{"formula": "TlSe-type InGaTe2", "sg": "I4/mcm", "case": "vanadium replacing Ga, 1 of 8 replaced", "xc": "r²SCAN", "a [Å]": 8.551, "lattice parameter c [Å]": 6.780, "⟨d_NN⟩ (dopant site, 4-fold coordination) [Å]": 2.656, "ΔV_atom/V_atom [%]": 0.082}
{"formula": "TiNi2", "sg": "Fmmm", "xc": "r²SCAN", "a [Å]": 4.299, "unit-cell parameter b [Å]": 4.300, "lattice parameter c [Å]": 7.911, "theoretical density [g/cm3]": 7.505, "⟨d_NN⟩ [Å]": 2.510, "average bond length from Ti to its 10 closest atoms [Å]": 2.540}
{"formula": "TaNbNi", "sg": "Fmmm", "xc": "r²SCAN", "a [Å]": 4.851, "unit-cell parameter b [Å]": 8.675, "lattice parameter c [Å]": 8.852}
{"formula": "W2NCl8", "sg": "P-1", "case": "point defect S(Cl) (site 4 of 4), 1 of 24 replaced", "xc": "r2SCAN+rVV10", "a [Å]": 6.239, "unit-cell parameter b [Å]": 6.288, "lattice parameter c [Å]": 6.943, "average nearest-neighbor distance at the doped site [Å]": 2.136, "ΔV_atom/V_atom [%]": 0.112}
{"formula": "TiIrGe", "sg": "P-6m2", "xc": "r²SCAN", "a [Å]": 4.256, "lattice parameter c [Å]": 2.863, "theoretical density [g/cm3]": 11.57, "⟨d_NN⟩ [Å]": 2.586, "average bond length from Ge to its 3 closest atoms [Å]": 2.457}
{"formula": "YbCuSb", "sg": "Cmc21", "case": "As substituting for Sb, 1 in 8", "xc": "PBEsol", "remark": "doubtful: the cells may differ in a second way, such as a distortion that only some of them made, so their differences needn't come from the stated change", "a [Å]": 4.382, "unit-cell parameter b [Å]": 7.586, "lattice parameter c [Å]": 7.504, "⟨d_NN⟩ (dopant site, 3-fold coordination) [Å]": 2.432, "ΔV_atom/V_atom [%]": 0.470}
{"formula": "La2GeBr2", "sg": "P-3m1", "case": "point defect P(Ge), 1 of 7 replaced", "xc": "r2SCAN+D3(BJ)", "a [Å]": 4.386, "lattice parameter c [Å]": 9.919, "⟨d_NN⟩ (dopant site, 6-fold coordination) [Å]": 3.036, "ΔV_atom/V_atom [%]": -1.074}
{"formula": "Au2Cu2SnSb", "sg": "I4mm", "xc": "r²SCAN", "a [Å]": 4.211, "lattice parameter c [Å]": 12.48, "theoretical density [g/cm3]": 11.42, "⟨d_NN⟩ [Å]": 2.688, "shortest interatomic distance [Å]": 2.650}
{"formula": "SrMgCu2Zn2", "sg": "P-3m1", "xc": "r²SCAN", "a [Å]": 4.312, "lattice parameter c [Å]": 7.233, "theoretical density [g/cm3]": 5.273, "⟨d_NN⟩ [Å]": 2.688, "shortest interatomic distance [Å]": 2.491}
{"formula": "beta-CuCNS", "sg": "P6_3mc", "xc": "HSE06", "a [Å]": 3.892, "lattice parameter c [Å]": 10.95, "experiment": "a = 3.856, c = 10.97 Å (β, 2H, single crystal, X-ray diffraction)"}
{"formula": "ZrSe3", "sg": "P2_1/m", "case": "point defect B(Se) (site 3 of 3), 1 of 24 replaced", "xc": "rVV10", "a [Å]": 5.522, "unit-cell parameter b [Å]": 3.778, "lattice parameter c [Å]": 9.432, "⟨d_NN⟩ (dopant site, 4-fold coordination) [Å]": 2.293, "ΔV_atom/V_atom [%]": -1.620}
{"formula": "CuBi", "case": "point defect Ge(Bi) (11-fold site) in a sheet, 1 of 16 replaced", "xc": "r²SCAN", "a [Å]": 4.222, "unit-cell parameter b [Å]": 5.082, "vertical distance between the top and bottom atoms [Å]": 5.005, "⟨d_NN⟩ (dopant site, 11-fold coordination) [Å]": 3.010, "areal strain based on area per atom [%]": -1.343}
{"formula": "LaPd2Ge", "sg": "Pnma", "case": "Cd substituting for Pd, 1 in 16", "xc": "r²SCAN", "a [Å]": 7.863, "unit-cell parameter b [Å]": 6.995, "lattice parameter c [Å]": 5.860, "⟨d_NN⟩ (dopant site, 4-fold coordination) [Å]": 2.763, "ΔV_atom/V_atom [%]": 1.329}
{"formula": "BaAg2GeSeTe3", "sg": "P1", "xc": "r²SCAN", "a [Å]": 6.804, "unit-cell parameter b [Å]": 6.936, "lattice parameter c [Å]": 7.001}
{"formula": "Ga4Al3P4As3", "sg": "Cm", "case": "Ge substituting for Al (site 3 of 3), 1 in 9", "xc": "r²SCAN", "a [Å]": 17.11, "unit-cell parameter b [Å]": 3.931, "lattice parameter c [Å]": 9.638, "⟨d_NN⟩ (dopant site, 4-fold coordination) [Å]": 2.465, "ΔV_atom/V_atom [%]": 0.319}
{"formula": "L12 TiPt3", "sg": "Pm-3m", "case": "Y substituting for Pt, 1 in 24", "xc": "r²SCAN", "a [Å]": 3.950, "⟨d_NN⟩ (dopant site, 12-fold coordination) [Å]": 2.870, "ΔV_atom/V_atom [%]": 2.245}
{"formula": "YCu3P2", "sg": "P-3m1", "xc": "PBEsol", "a [Å]": 3.928, "lattice parameter c [Å]": 6.482}
{"formula": "FeCo5", "sg": "R32", "case": "Ni substituting for Fe, 1 in 4", "xc": "r²SCAN", "a [Å]": 4.283, "lattice parameter c [Å]": 12.22, "⟨d_NN⟩ (dopant site, 12-fold coordination) [Å]": 2.456, "ΔV_atom/V_atom [%]": -0.560}
{"formula": "K3PdH5", "sg": "P4/mbm", "xc": "r²SCAN", "a [Å]": 7.345, "lattice parameter c [Å]": 5.787, "experiment": "a = 7.432, c = 5.811 Å (diffraction)"}
{"formula": "Cr3Pd2", "case": "(110) film, about 8 Å thick", "xc": "PBEsol", "a [Å]": 3.890, "unit-cell parameter b [Å]": 16.69, "⟨d_NN⟩ [Å]": 2.362, "vertical distance between the top and bottom atoms [Å]": 5.867}
{"formula": "FeSi2", "sg": "P4_2/mnm", "xc": "r²SCAN", "a [Å]": 5.587, "lattice parameter c [Å]": 2.788, "theoretical density [g/cm3]": 4.274, "⟨d_NN⟩ [Å]": 2.212, "average bond length from Si to its 3 closest atoms [Å]": 2.223, "experiment": "FeSi2 (β, Cmce): density = 4.94 g/cm³ (X-ray)"}
{"formula": "chalcopyrite-type ZnSiP2", "case": "point defect Pb(Zn), 1 of 8 replaced", "xc": "r²SCAN", "a [Å]": 5.450, "lattice parameter c [Å]": 10.48, "⟨d_NN⟩ (dopant site, 4-fold coordination) [Å]": 2.693, "ΔV_atom/V_atom [%]": 3.120}
{"formula": "8H-CdI2", "sg": "P3m1", "case": "point defect S(I) (site 2 of 8), 1 of 24 replaced", "xc": "r2SCAN+D3(BJ)", "a [Å]": 4.249, "lattice parameter c [Å]": 27.55, "⟨d_NN⟩ (dopant site, 3-fold coordination) [Å]": 2.627, "ΔV_atom/V_atom [%]": -0.827}
{"formula": "tetragonal CsTcO4", "xc": "r²SCAN", "a [Å]": 6.019, "lattice parameter c [Å]": 14.02, "theoretical density [g/cm3]": 3.856, "⟨d_NN⟩ [Å]": 1.942, "shortest interatomic distance [Å]": 1.711}
{"formula": "Co3Ag2Cu3", "sg": "P3m1", "case": "point defect Pt(Cu) (site 2 of 3), 8.33% Pt doping", "xc": "r²SCAN", "a [Å]": 2.634, "lattice parameter c [Å]": 17.31, "⟨d_NN⟩ (dopant site, 12-fold coordination) [Å]": 2.619, "ΔV_atom/V_atom [%]": 0.986}
{"formula": "In7Te10", "sg": "R32", "case": "point defect Al(Te) (site 3 of 5), 1 of 20 replaced", "xc": "r²SCAN", "a [Å]": 15.35, "lattice parameter c [Å]": 19.08, "⟨d_NN⟩ (dopant site, 2-fold coordination) [Å]": 2.673, "ΔV_atom/V_atom [%]": 0.498}
{"formula": "Pb5S2Se2Te", "sg": "Cm", "xc": "r²SCAN", "a [Å]": 14.44, "unit-cell parameter b [Å]": 4.362, "lattice parameter c [Å]": 10.69}
{"formula": "Hf2TiS5Se", "sg": "Cm", "xc": "HSE06+D3", "a [Å]": 13.44, "unit-cell parameter b [Å]": 3.568, "lattice parameter c [Å]": 8.698, "theoretical density [g/cm3]": 5.378, "⟨d_NN⟩ [Å]": 2.485, "cell angle beta (conventional cell) [deg]": 107.5}
{"formula": "Co3PdNi6", "sg": "P2_1/m", "case": "point defect Ag(Pd), 1 of 4 replaced", "xc": "PBEsol", "a [Å]": 7.874, "unit-cell parameter b [Å]": 3.499, "lattice parameter c [Å]": 7.916, "⟨d_NN⟩ (dopant site, 12-fold coordination) [Å]": 2.584, "ΔV_atom/V_atom [%]": 0.363}
{"formula": "T1-Mo5Si3", "xc": "r²SCAN", "a [Å]": 9.644, "lattice parameter c [Å]": 4.891, "experiment": "a = 9.642, c = 4.909 Å"}
{"formula": "RbNbAsO5Cl", "sg": "P4/nmm", "case": "point defect Ta(Nb), 1 of 4 replaced", "xc": "HSE06", "a [Å]": 6.677, "lattice parameter c [Å]": 7.905, "average nearest-neighbor distance at the doped site [Å]": 1.719, "ΔV_atom/V_atom [%]": -0.072}
{"formula": "Ta2MoSe4Te2", "sg": "P3m1", "xc": "r2SCAN+rVV10", "a [Å]": 3.474, "lattice parameter c [Å]": 20.71}